Simulation summary

Q: What does HSE06@PBE give for magnesium metagermanate (C2/m, No. 12) (+0.75% uniaxial deformation along [100])?
A: The theoretical direct gap Eg,dir is 4.498 eV.
In the lab, unstrained MgGeO3 (Pbca) shows an optical gap of 5.68 eV (polycrystal, 295 K, diffuse reflectance).

Q: What does r²SCAN+rVV10 give for PtP2SnSe6 (C2, No. 5) (-0.5% uniaxial deformation along [001])?
A: The theoretical direct gap Eg,dir is 0.857 eV.

Task: estimate the PBE result for GeSi2N4 (R3m) (+1.2% uniaxial strain along [1-100]).
Answer: theoretical direct gap Eg,dir 2.503 eV

Task: estimate the PBE0@PBE result for zinc-blende AlAs (F-43m) (-0.8% biaxial strain in the (110) plane).
Answer: theoretical direct gap Eg,dir 3.509 eV
Measurements on unstrained AlAs (zincblende, F-43m) find a smallest direct gap of 3.14 eV (300 K, transmission).

Q: What does PBE0@PBE give for SnCdTl2Te4 (I-42m, No. 121) (-1.5% uniaxial deformation along [110])?
A: The theoretical direct gap Eg,dir is 1.636 eV.

Task: estimate the PBE result for NbNaSe2 (P63/mmc, No. 194).
Answer: theoretical direct gap Eg,dir 1.174 eV

Q: What does HSE06 give for Ti2CO2 (I-4m2, No. 119)?
A: The theoretical direct gap Eg,dir is 1.882 eV.

Task: estimate the r2SCAN result for V2NbTaO10 (Pm, No. 6) (under biaxial strain of +2.4% in the (100) plane, other dimensions fixed).
Answer: theoretical direct gap Eg,dir 2.072 eV

Task: estimate the PBE result for InAlN2 (P4/mmm, No. 123) (cell parameters taken from ScInN2).
Answer: theoretical direct gap Eg,dir 0.972 eV
Experiment gives Al0.5In0.5N (alloy, wurtzite, P63mc) an optical gap of 2.56 eV (film, sputtered on sapphire, degenerate n-type 10^20-10^21 cm-3, Burstein-Moss shifted).

Task: estimate the HSE06@PBE result for Zr2SnPbO6 (P4/mmm, No. 123).
Answer: theoretical direct gap Eg,dir 3.052 eV

Task: estimate the GW (G₀W₀@PBE) result for rutile hafnia (at a pressure of 12 GPa).
Answer: theoretical direct gap Eg,dir 5.646 eV
Measurements on HfO2 (phase not stated) at ambient pressure find a smallest direct gap of 5.9 eV.

Q: What does r2SCAN give for a sheet of ZrTiS2Se2 (+2% uniaxial strain in its plane, at right angles to a shortest lattice vector)?
A: The theoretical direct gap Eg,dir is 0.187 eV.

Q: What does LDA give for tantalum dioxyfluoride (P42/mmc, No. 131) (under biaxial strain of -2.4% in the (100) plane, other dimensions fixed)?
A: The theoretical direct gap Eg,dir is 2.487 eV.
In the lab, unstrained TaO2F (perovskite-type with empty A site, Pm-3m) shows a band gap of 4.1 eV (powder, diffuse reflectance).

Task: estimate the PBEsol result for SnPbCs2Cl6 (P4/mmm, No. 123).
Answer: theoretical direct gap Eg,dir 1.065 eV

Task: estimate the PBE0 result for ilmenite-type manganese metastannate (R-3, No. 148) (+1.5% uniaxial deformation along [1-100]).
Answer: theoretical direct gap Eg,dir 2.997 eV and highest spin magnetic moment among all atomic sites 4.568 μB

Task: estimate the HSE06@PBE result for GaIn3TeSe3 (P3m1, No. 156) (+2% axial strain along [0001] at fixed cross-section).
Answer: theoretical direct gap Eg,dir 1.033 eV